Simulation summary

ZrO2 (zirconia) [#137], (001)-plane biaxial strain: +2.4% by GGA-PBE (remark: without LO-TO splitting) => highest phonon wavenumber at q = 0 (without LO–TO splitting) 600 1/cm [expt.: unstrained ZrO2 (tetragonal, P42/nmc): highest zone-centre phonon 648 cm⁻¹ (powder, Raman spectroscopy)]
TaYLa2O7 [#65] by SevenNet-0+D3(BJ) (machine-learned potential) (remark: without LO-TO splitting) => highest phonon wavenumber at q = 0 (without LO–TO splitting) 703 1/cm
GaAl3N4 [P-43m], +5.4% shear strain between [001] and [110] by CHGNet 0.3.0 (machine-learned potential) (remark: without LO-TO splitting) => highest phonon wavenumber at q = 0 (without LO–TO splitting) 641 1/cm
cubic Laves phase Ni2Hf by GGA-PBEsol (remark: without LO-TO splitting) => highest phonon wavenumber at q = 0 (without LO–TO splitting) 360 1/cm
Na3BS3 (sodium orthothioborate) [#15], shear strain of +4.5% between the [001] and [010] directions by GGA-PBEsol (remark: without LO-TO splitting) => highest phonon wavenumber at q = 0 (without LO–TO splitting) 797 1/cm
WSeTe, 2D sheet, biaxially strained in plane by +4.8% by LDA (remark: without LO-TO splitting) => highest phonon wavenumber at q = 0 (without LO–TO splitting) 273 1/cm
ordered Sc0.5In0.5N [#166] by r²SCAN (remark: without LO-TO splitting) => highest phonon wavenumber at q = 0 (without LO–TO splitting) 600 1/cm
AlP (aluminum phosphide) [#225], in the AlAs lattice by LDA (remark: without LO-TO splitting) => highest phonon wavenumber at q = 0 (without LO–TO splitting) 130 1/cm [expt.: unstrained AlP (zincblende, F-43m): zone-centre TO phonon 439.4 cm⁻¹ (single crystal)]
CuAgCl2 [#156], (0001)-plane biaxial strain: +1.2% by PET-OMat-S (machine-learned potential) (remark: without LO-TO splitting) => highest phonon wavenumber at q = 0 (without LO–TO splitting) 229 1/cm
LaLuO3 (lanthanum lutetium oxide) [#156], [11-20] axis strained by +1.5%, remaining dimensions unchanged by PET-OMat-S (machine-learned potential) (remark: without LO-TO splitting) => highest phonon wavenumber at q = 0 (without LO–TO splitting) 513 1/cm
MoWS2Se2, 2D sheet, biaxially strained in plane by +2.25% by Stillinger-Weber (force field) (remark: without LO-TO splitting) => highest phonon wavenumber at q = 0 (without LO–TO splitting) 466 1/cm
TaPb2ScO6 [#38] by GGA-PBEsol (remark: without LO-TO splitting) => highest phonon wavenumber at q = 0 (without LO–TO splitting) 745 1/cm [expt.: TaPb2ScO6 (Fm-3m): highest zone-centre phonon 823 cm⁻¹ (single crystal, Raman scattering)]
Ni4PtSi5 [#123] by MACE-MPA-0 (machine-learned potential) (remark: without LO-TO splitting) => highest phonon wavenumber at q = 0 (without LO–TO splitting) 306 1/cm
SrGa2 (strontium digallide) [#191], +1.6% [1-100] uniaxial strain by r²SCAN (remark: without LO-TO splitting) => highest phonon wavenumber at q = 0 (without LO–TO splitting) 218 1/cm
ZrHfAs3Se [#99] by PET-OMat-S (machine-learned potential) (remark: without LO-TO splitting) => highest phonon wavenumber at q = 0 (without LO–TO splitting) 221 1/cm
La2CoZrO6 [P4/mmm] by MACE-MPA-0 (machine-learned potential) (remark: without LO-TO splitting) => highest phonon wavenumber at q = 0 (without LO–TO splitting) 672 1/cm
Ga3PAs2 [#156], +1.5% biaxial (0001) strain at constant perpendicular cell length by GFN1-xTB (tight binding) (remark: without LO-TO splitting) => highest phonon wavenumber at q = 0 (without LO–TO splitting) 303 1/cm
wurtzite lithium fluoride, (11-20)-plane biaxial strain: +2% by GGA-PBEsol (remark: without LO-TO splitting) => highest phonon wavenumber at q = 0 (without LO–TO splitting) 529 1/cm [expt.: unstrained LiF (Fm-3m): highest zone-centre phonon 305.2 cm⁻¹]
inverse perovskite PbCa3O, +2% [110] uniaxial strain by GGA-PBEsol (remark: without LO-TO splitting) => highest phonon wavenumber at q = 0 (without LO–TO splitting) 292 1/cm
Sc2YN3 [Immm] by PET-OMAD-S (machine-learned potential) (remark: without LO-TO splitting) => highest phonon wavenumber at q = 0 (without LO–TO splitting) 552 1/cm
As2Se3 (arsenic triselenide) [#12] by r2SCAN+D3(BJ) (remark: without LO-TO splitting) => highest phonon wavenumber at q = 0 (without LO–TO splitting) 252 1/cm
InCsI2 [#164] by GGA-PBE (remark: without LO-TO splitting) => highest phonon wavenumber at q = 0 (without LO–TO splitting) 72 1/cm
cubic molybdenum monocarbide by AM05 (remark: without LO-TO splitting) => highest phonon wavenumber at q = 0 (without LO–TO splitting) 409 1/cm
Al4PAsSb2 [Cm], -1% biaxial strain in the (100) plane by MACE-MPA-0+D3(BJ) (machine-learned potential) (remark: without LO-TO splitting) => highest phonon wavenumber at q = 0 (without LO–TO splitting) 422 1/cm
CaCN2 [R-3m], -2.4% uniaxial strain along [11-20] by GGA-PBE (remark: without LO-TO splitting) => highest phonon wavenumber at q = 0 (without LO–TO splitting) 2056 1/cm [expt.: unstrained CaCN2 (R-3m): highest zone-centre phonon 2031 cm⁻¹ (powder, IR absorption)]
In2SbAs [P-4m2], +3% uniaxial strain along [001] by GGA-PBE (remark: without LO-TO splitting) => highest phonon wavenumber at q = 0 (without LO–TO splitting) 191 1/cm
YScN2 [P4/mmm] by GGA-PBEsol (remark: without LO-TO splitting) => highest phonon wavenumber at q = 0 (without LO–TO splitting) 527 1/cm
ordered Zr0.5Ti0.5O2 [#65], (100)-plane biaxial strain: +1.6% by GGA-PBE (remark: without LO-TO splitting) => highest phonon wavenumber at q = 0 (without LO–TO splitting) 741 1/cm [expt.: unstrained Zr0.5Ti0.5O2 (zirconium titanate, Zr/Ti disordered, Pbcn): highest zone-centre phonon 790 cm⁻¹ (powder, Raman spectroscopy)]
Al2AsBi [#115] by SevenNet-0+D3(BJ) (machine-learned potential) (remark: without LO-TO splitting) => highest phonon wavenumber at q = 0 (without LO–TO splitting) 305 1/cm
B1 indium arsenide by revPBE+D3(BJ) (remark: without LO-TO splitting) => highest phonon wavenumber at q = 0 (without LO–TO splitting) 133 1/cm [expt.: InAs (F-43m): highest zone-centre phonon 217 cm⁻¹ (at room temperature, by Raman scattering)]
4H-silicon by PET-MAD-S 1.6 (machine-learned potential) (remark: without LO-TO splitting) => highest phonon wavenumber at q = 0 (without LO–TO splitting) 509 1/cm [expt.: Si (Fd-3m): highest zone-centre phonon 520 cm⁻¹ (Raman scattering)]
LiLaP2O7 [I-4m2] by MACE-MPA-0 (machine-learned potential) (remark: without LO-TO splitting) => highest phonon wavenumber at q = 0 (without LO–TO splitting) 1205 1/cm